We ran linear response in r2SCAN on Bi2Ta3S6 in P63/mcm and found that its electron-phonon coupling constant λ is 0.55. When RhGa3 in Cmcm (spin-orbit: if heavy) is calculated with linear response in r2SCAN, the electron-phonon coupling constant λ is 0.58. When Zr7TaN8 in P63/mmc is calculated with linear response in r2SCAN, the electron-phonon coupling constant λ is 0.57. We ran linear response in r2SCAN on Ti3VSi4 in Pm and found that its electron-phonon coupling constant λ is 0.33. When CoGe2 in Cmce is calculated with linear response in r2SCAN, the electron-phonon coupling constant λ is 0.23. When TcGe in P213 (spin-orbit: if heavy) is calculated with linear response in r2SCAN, the electron-phonon coupling constant λ is 0.56. When LaCuGe3 in I4mm is calculated with linear response in r2SCAN, the electron-phonon coupling constant λ is 0.60. When TiNb2C3 in C2/m is calculated with linear response in r2SCAN, the electron-phonon coupling constant λ is 0.67. When inverse perovskite Sc3AlN is calculated with linear response in r2SCAN, the electron-phonon coupling constant λ is 0.19. We ran linear response in r2SCAN on V5WSi2 in Pmn21 and found that its electron-phonon coupling constant λ is 1.33. When Hf6CO in P-31c is calculated with linear response in r2SCAN, the electron-phonon coupling constant λ is 0.15. When BaLa5In2 in P4/mmm is calculated with linear response in PBEsol, the electron-phonon coupling constant λ is 1.25. We ran linear response in r2SCAN on Ba6O5 in P4/mmm (spin-orbit: if heavy) and found that its electron-phonon coupling constant λ is 0.43. When In6Se3S4 in R3 is calculated with linear response in r2SCAN, the electron-phonon coupling constant λ is 0.86. We ran linear response in r2SCAN on dimolybdenum boride in Cmcm (spin-orbit: if heavy) and found that its electron-phonon coupling constant λ is 0.39. We ran linear response in r2SCAN on LiB2C2 in Pnnm (spin-orbit: if heavy) and found that its electron-phonon coupling constant λ is 0.80. When columbium carbide in P63/mmc is calculated with linear response in r2SCAN, the electron-phonon coupling constant λ is 0.79. In experiments on NbC (rock salt, Fm-3m), the electron–phonon coupling constant is 0.6 (powder, by McMillan's formula, specific heat and Tc with McMillan formula). We ran linear response in PBEsol on La3Mg in P4/mmm and found that its electron-phonon coupling constant λ is 1.28. When ScW2C3 in R-3m is calculated with linear response in r2SCAN, the electron-phonon coupling constant λ is 1.02. We ran linear response in r2SCAN on Nb5Mo3 in Im-3m (spin-orbit: if heavy) and found that its electron-phonon coupling constant λ is 0.47. We ran linear response in r2SCAN on MgAl in Pmma (spin-orbit: if heavy) and found that its electron-phonon coupling constant λ is 0.42. We ran linear response in r2SCAN on Li4RhH4 in I4/m (spin-orbit: if heavy) and found that its electron-phonon coupling constant λ is 0.32. We ran linear response in r2SCAN on Zr8N5 in P-4m2 and found that its electron-phonon coupling constant λ is 0.40. When Ti2NbO in Cmmm (spin-orbit: if heavy) is calculated with linear response in r2SCAN, the electron-phonon coupling constant λ is 0.26. We ran linear response in r2SCAN on Ti2Mo2N3 in I4/mmm (spin-orbit: if heavy) and found that its electron-phonon coupling constant λ is 0.66. When TiTc2Si in Fm-3m (spin-orbit: if heavy) is calculated with linear response in r2SCAN, the electron-phonon coupling constant λ is 0.69. We ran linear response in r2SCAN on Be4BC in P4/mmm (spin-orbit: if heavy) and found that its electron-phonon coupling constant λ is 0.42. We ran linear response in PBEsol on Y3CO in Fddd and found that its electron-phonon coupling constant λ is 0.31. When La3CuN3 in P4/mmm is calculated with linear response in r2SCAN, the electron-phonon coupling constant λ is 0.26. We ran linear response in PBEsol on CaCu2Si2 in I4/mmm and found that its electron-phonon coupling constant λ is 0.26. We ran linear response in r2SCAN on ScNb4C4N in P4/nmm and found that its electron-phonon coupling constant λ is 0.82. We ran linear response in r2SCAN on NbMo6N4 in C2/m and found that its electron-phonon coupling constant λ is 0.76.